Q: What does DFT (PBEsol) give for a sheet of In3Ga3SeS2Te3 (remark: doubtful)?
A: The ionization energy is 4.7 eV.

Q: What does r2SCAN meta-GGA give for a sheet of AlGa3Te2Se2 (remark: doubtful)?
A: The ionization energy is 5.4 eV.

Q: What does DFT (PBEsol) give for a two-dimensional crystal of ordered Sn0.5Ge0.5SeS?
A: The ionization energy is 6.0 eV.

Q: What does DFT (PBE) give for the (11-20) face of trigonal Sn3SeTe2 (#164) (4.5 Å thick)?
A: The ionization energy is 4.7 eV.

Task: estimate the optB86b-vdW result for a two-dimensional crystal of monoclinic ordered Sn0.5Ge0.5Se2 (#10) (1L nanosheet).
Answer: ionization energy 5.9 eV

Task: estimate the DFT-LDA result for the (11-20) face of rhombohedral ordered Ga0.5Al0.5Sb (#160) (8.6 Å thick).
Answer: ionization energy 4.9 eV

Q: What does HSE06@PBE give for a two-dimensional crystal of rhombohedral GaS (#166) (1L nanosheet)?
A: The ionization energy is 6.8 eV.
Measurements on GaS (P63/mmc) find an ionisation energy of 6.5 eV (ultraviolet photoemission in ultrahigh vacuum).

Q: What does r2SCAN+D4 give for a two-dimensional crystal of CdCl2-type CdBr2 (1L nanosheet)?
A: The ionization energy is 7.6 eV.

Task: estimate the SCAN result for a two-dimensional crystal of tetragonal Ge2CO2 (#119) (layer count 3).
Answer: ionization energy 7.8 eV

Task: estimate the r2SCAN meta-GGA result for the (11-20) surface of Ga2AlSbAs2 (P3m1) (4.1 Å film).
Answer: ionization energy 5.5 eV

Task: estimate the DFT-LDA result for the (100) face of tetragonal Ti2LaKO6 (#121) (10.9 Å thick).
Answer: ionization energy 6.6 eV

Task: estimate the DFT-LDA result for the (11-20) face of rhombohedral BiNaS2 (#166) (4.0 Å thick).
Answer: ionization energy 5.1 eV

Task: estimate the DFT (PBEsol) result for a two-dimensional crystal of rhombohedral InSbSeTe2 (#160) (layer count 2) (remark: doubtful).
Answer: ionization energy 4.5 eV

Task: estimate the r2SCAN+D4 result for a sheet of 6H-CdI2 (P3m1) (2 layers).
Answer: ionization energy 6.6 eV

Task: estimate the DFT-LDA result for a (001) film of TiO2 (about 14 Å thick).
Answer: ionization energy 6.9 eV

Q: What does DFT-LDA give for a sheet of 3R-MoS2 (R3m) (2 layers) (remark: doubtful)?
A: The ionization energy is 5.7 eV.
Measurements on MoS2 (2H monolayer, P63/mmc) find an ionisation energy of 6.02 eV (monolayer, UPS).

Task: estimate the DFT (PBE) result for the (11-20) face of alpha-GaLiO2 (#166) (4.4 Å thick).
Answer: ionization energy 5.5 eV

Q: What does DFT (PBE) give for a two-dimensional crystal of CdSrBr4?
A: The ionization energy is 7.4 eV.

Q: What does r2SCAN+D3(BJ) give for a two-dimensional crystal of monoclinic As2SSe2 (#8) (1L nanosheet) (remark: doubtful)?
A: The ionization energy is 5.4 eV.

Task: estimate the DFT-LDA result for the (110) face of rock-salt RbBr (#225) (12.4 Å thick).
Answer: ionization energy 5.6 eV

Q: What does DFT (PBEsol) give for the (001) face of tetragonal SnCdNa2S4 (#121) (16.4 Å thick)?
A: The ionization energy is 6.2 eV.

Task: estimate the r2SCAN+rVV10 result for the (11-20) face of hexagonal Pb2RbAsBr2 (#187) (8.6 Å thick).
Answer: ionization energy 4.2 eV

Task: estimate the optB88-vdW result for a two-dimensional crystal of CdI2-type SnSe2 (layer count 3).
Answer: ionization energy 6.2 eV

Task: estimate the DFT (PBE) result for the (010) face of orthorhombic Ga2InP3 (#44) (11.8 Å thick).
Answer: ionization energy 5.3 eV

Task: estimate the DFT (PBEsol) result for the (010) face of scotlandite (PbSO3) (5.3 Å thick).
Answer: ionization energy 6.2 eV

Task: estimate the AM05 result for the (110) face of zinc-blende GaAs (#216) (22.0 Å thick).
Answer: ionization energy 4.8 eV
In the lab, it shows an ionisation energy of 5.5 eV (zinc blende, single crystal, (110) face, cleaved in UHV).

Q: What does DFT (PBEsol) give for the (0001) surface of beta-Ge3N4 (P63/m) (6.2 Å film)?
A: The ionization energy is 6.3 eV.

Q: What does HSE03 give for the point defect Se_Br in a sheet of Sc2F3Br3 (1 in every 12 substituted) (remark: doubtful)?
A: The ionization energy is 6.4 eV.

Q: What does PBE+D3(BJ) give for the (11-20) face of trigonal SnLi2N2 (#164) (8.1 Å thick)?
A: The ionization energy is 4.3 eV.

Task: estimate the HSE06@PBE result for a two-dimensional crystal of 2H-SnS2 (layer count 4).
Answer: ionization energy 7.2 eV
In experiments on SnS2 (P-3m1), the ionisation energy is 6.44 eV (single crystal, 300 K, slight surface contamination, possible band bending, XPS).

Q: What does HSE06 hybrid DFT give for the (10-10) face of wurtzite GaSb (3.7 Å thick)?
A: The ionization energy is 5.4 eV.
In experiments on GaSb (F-43m), the ionisation energy is 4.76 eV.

Task: estimate the HSE06@PBE result for the (010) surface of monoclinic HfO2 (P21/c) (5.2 Å film).
Answer: ionization energy 5.1 eV